Compound; Space group; Case; measured; Theory; Volume [Å³/atom]
hexagonal YbNaSe₂; P6₃/mmc, hexagonal; -; YbNaSe2 (R-3m): volume 24.67 Å³/atom (298 K, diffraction); r²SCAN; 25
MgGaB4; Immm; -; -; r²SCAN; 9
MgSiS3; C2/c; -; -; SevenNet-l3i5 (machine-learned potential); 20
Ca3W2N6; I4/mmm; -; -; PET-OMat-S (machine-learned potential); 14
orthorhombic Pt₃Sr₄P; Pmm2, orthorhombic; -; -; PET-OMat-S (machine-learned potential); 27
rhombohedral Sb₂Al₅P₄As₃; R3m, rhombohedral; -; -; GFN1-xTB (tight binding); 23
Cu9AuSn2; P4/mmm; -; -; HISS; 14
tetragonal Al₃CuAs₂Se₂; P4̄m2, tetragonal; -; -; PET-OMat-S (machine-learned potential); 23
orthorhombic CoNb₁₅; Cmmm, orthorhombic; -0.8% [010] uniaxial strain; -; PET-MAD-S 1.6 (machine-learned potential); 18
Cd3HgS3Te; P3m1; at 4 GPa; -; r²SCAN; 26
monoclinic CaSrAs₄O₈; Cm, monoclinic; -; -; MACE-MPA-0+D3(BJ) (machine-learned potential); 16
triclinic C₄Cl₄S₃; P1̄, triclinic; -; volume 21.18 Å³/atom (180 K, diffraction); rVV10; 20
monoclinic Sn₆Ru₅Co; C2/m, monoclinic; under biaxial strain of -1.2% in the (001) plane; -; PBEsol; 19
cubic PbFeBe₄; F4̄3m, cubic; -; -; LAK; 11
orthorhombic Ca₂GeP₂; Cmc2₁, orthorhombic; -; -; PBEsol; 22
rhombohedral CdAg₂AuSc₄; R3̄m, rhombohedral; +3% [0001] uniaxial strain; -; r²SCAN; 21